CsCrI3 (space group C2/c, no. 15) by r²SCAN => cell volume per atom 41.1 Å³ per atom
delafossite CuGaO2 (space group R-3m), no spin by r²SCAN => bulk modulus B 175 GPa [lab value: CuGaO2 (delafossite, R-3m): bulk modulus 202 GPa (powder)]
BaIn4Sb4 (space group P-3m1, no. 164) by GGA-PBE => ΔEf -0.32 eV per atom
CsKBe2V2O8 (space group P-3m1) by r2SCAN+rVV10 => net magnetic moment μ 0.00 μB/atom
MnPd(CN)2 (space group R-3m, no. 166) by r²SCAN => density ρ 4.72 g/cm3, energy above the convex hull of competing phases 339 meV per atom, crystal binding energy relative to isolated atoms 5.24 eV per atom, density of states at the Fermi energy 0.17 per eV per atom
Pb2CuO2Br (space group C2/m, no. 12) by r2SCAN+rVV10 => ΔEf -1.03 eV per atom
D03 FeCo3 by r²SCAN => cell volume per atom 11.2 Å³ per atom
TlLu6Sc5O18 (space group Pc) by HSE => ΔEf -3.38 eV per atom
BaHF3 (space group Pna21) by GGA-PBE => density ρ 3.91 g/cm3, energy above the convex hull of competing phases 26 meV per atom, crystal binding energy relative to isolated atoms 4.51 eV per atom [lab value: BaHF3 (phase not stated): density 4.603 g/cm³]
NaPt2Zn3 (space group P6/mmm, no. 191) by r²SCAN => G-modulus 42 GPa, Young's modulus E 110 GPa
KBaFe2O3N (space group P-1, no. 2) by r²SCAN => net magnetic moment μ 0.00 μB/atom
VO (space group P-6m2, no. 187) by r2SCAN+U => density ρ 5.53 g/cm3 [lab value: VO (Fm-3m): density 5.758 g/cm³]
Ac4NiMn2PdO12 (space group R-3) by r2SCAN+U => net magnetic moment μ 0.50 μB/atom
CuGaBr4 (space group P-42c, no. 112) by r2SCAN+rVV10 => cell volume per atom 27.9 Å³ per atom
CrFe3B2 (space group Fmm2) by GGA-PBEsol => density ρ 7.79 g/cm3, density of states at the Fermi energy 1.05 per eV per atom
BaMn2AcO6 (space group Fm-3m, no. 225) by r2SCAN+U => theoretical bandgap 0.00 eV